At the DFT-PBEsol level, GaTaO4 [Cmmm] shows an average electron effective mass of 0.60 m₀. According to TASK, SnZnSSe [P3m1] (+2% isotropic strain within the (0001) plane) has a hole effective mass (harmonic mean over directions) of 0.511 m₀. According to hybrid DFT (HSE06), MgSnSe2 [C2/m] has a calculated smallest valence-to-conduction band gap at the same k-point of 1.262 eV. According to PBEsol+SOC, L21 MnCo2Al has a largest atomic spin magnetic moment of 2.633 Bohr magnetons and a maximum absolute site-resolved orbital moment m_orb of 0.015 Bohr magnetons. At the DFT (LDA) level, HgGeSe [P3m1] shows a density of states N(E) averaged over approximately EF ± 0.2 eV of 0.254 states/eV per atom and a mean Fermi velocity ⟨vF⟩ of 7.640 10⁵ m/s. At the rVV10 level, C5H5NO3 [Pnma] (P = 4 GPa) (remark: without LO-TO splitting) shows a highest phonon wavenumber at q = 0 (without LO–TO splitting) of 3157 cm^-1. According to DFT (r2SCAN), Au7Ni2 [P-31m] (-1.5% uniaxial strain parallel to [1-100]) has a mean strain normal to the load axis of 0.628 %. According to rev-vdW-DF2, MnRuSe2 [P-4m2] has a calculated band gap of 0.00 eV. According to DFT (LDA), VPtAl [P6_3/mmc] (same cell size and shape as MnPtAl) has a density of states N(E) averaged over approximately EF ± 0.2 eV of 1.243 states/eV per atom and a largest atomic spin magnetic moment of 0.000 Bohr magnetons. According to MS-B86bl, WTe2F [R-3m] (remark: doubtful: it includes the strain energy of another functional's geometry) has a ΔEf of -0.20 eV per atom. According to DFT (r2SCAN), Ba3Sr3Ir3Al2Ga [Cm] (+1.6% uniaxial strain parallel to [010]) has a mean atomic volume of 35.3 Å3/atom. Measurements on YBO3 (Cmcm) find a volume of 10.89 Å³/atom (diffraction). According to DFT-PBEsol, YBO3 [R-3c] has a mean atomic volume of 11.7 Å3/atom. At the r2SCAN+D3(BJ) level, C2N4O4Te3 [C2/c] shows a ΔEf of 0.40 eV per atom. According to SCAN, CaLa2O4 [Fd-3m] has a ΔEf of -3.50 eV per atom. According to DFT-PBEsol, LiMgPdSn [P-42m] has a calculated band gap of 0.00 eV. According to DFT (r2SCAN), Hf2Co6C [Fm-3m] has a lowest zone-center optical phonon frequency (negative if imaginary) of 100.1 cm^-1.